First-principles data

| compound | space group | case | experimental value | theory | remark | result |
|---|---|---|---|---|---|---|
| NbAs2 | C2/m | (100) surface, 4.1 Å film | - | DFT-PBEsol | - | surface energy 1.27 J/m2 |
| Cs2PbCdBr2Cl4 | No. 123 | - | - | PET-OMat-S (machine-learned potential) | - | K0 24 GPa |
| ordered W0.25Mo0.75Te2 | No. 25 | I_Te center (site 3 of 4), substitution level 1/16 | - | rVV10 | - | unit-cell edge length a 3.605 Å; unit-cell edge length b 14.21 Å; unit-cell edge length c 6.241 Å; mean dopant–neighbour distance over the 3 closest atoms 2.826 Å; change in average atomic volume 0.132 % |
| ordered Sb2Se1.5Te1.5 | No. 6 | - | - | DFT (LDA) | - | directionally averaged hole effective mass (harmonic mean) 0.603 mₑ |
| Al3P2As | Imm2 | (100) surface, 5.8 Å film | - | SevenNet-0 (machine-learned potential) | - | surface energy 0.75 J/m2 |
| antiperovskite Ca3NBi | No. 221 | - | - | HSE06@PBE | - | calculated band gap 1.29 eV |
| lautite (CuAsS) | - | - | a = 11.356, b = 3.754, c = 5.453 Å (diffraction, on the paper's own axes) | DFT-PBE | - | unit-cell edge length a 11.43 Å; unit-cell edge length b 3.830 Å; unit-cell edge length c 5.474 Å |
| w-AlN (10-10) surface | - | slab thickness = 16.1 Å | AlN (P63mc): ionisation energy = 9.5 eV (air-exposed epitaxial film, unchanged after sputter and anneal, synchrotron ARUPS) | PBE+D3(BJ) | - | ionisation energy 5.59 eV |
| Ba3SrF4Cl4 | I4mm | - | - | HSE06@PBE | - | calculated band gap 6.92 eV |
| ordered Cs0.5Rb0.5SbO3 | No. 225 | Ba_Rb center, substitution level 1/4 | - | DFT (LDA) | doubtful: it includes the strain energy of another functional's geometry | energy of substitution -5.11 eV |
| PdNiSi2 (010) surface | No. 26 | slab thickness = 17.5 Å | - | DFT-PBEsol | - | surface energy 2.04 J/m2 |
| S | Cmmm | (001) surface, 10.3 Å film | - | PBE+D3(BJ) | - | surface energy 0.27 J/m2 |
| CsCl-type SiCo | Pm-3m | (110) surface, 5.9 Å film | - | DFT (r2SCAN) | doubtful: it includes the strain energy of another functional's geometry | surface energy 1.29 J/m2 |
| Ga5ScN6 | R3 | - | - | hybrid DFT (HSE06) | - | calculated widest DOS gap near the Fermi level EF 3.446 eV; calculated energy gap between occupied and unoccupied states 3.446 eV |
| Ge3N4 | No. 159 | - | a = 8.202, c = 5.941 Å (powder) | DFT-PBE | - | unit-cell edge length a 8.297 Å; unit-cell edge length c 6.001 Å |
| MgO | Fm-3m | (110) surface, 14.9 Å film | MgO (Fm-3m): ionisation energy = 9.1 eV (UPS) | DFT-PBE | - | ionisation energy 4.66 eV |